DFT results

* rhombohedral TlBiS₂ [R3̄m, #166], pressure: 1 GPa: rev-vdW-DF2 mean atomic volume 27.0 Å³ per atom [experiment: TlBiS2 (R-3m) at ambient pressure: volume = 26.59 Å³/atom (295 K, diffraction)]
* ZnP2 [P-3m1], on the lattice of HgP2: HSE06 calculated E_gap 0.00 eV [experiment: unstrained ZnP2 (black modification (type 2)): band gap = 1.6 eV (single crystal, 2 K, from C exciton series, E parallel to c)]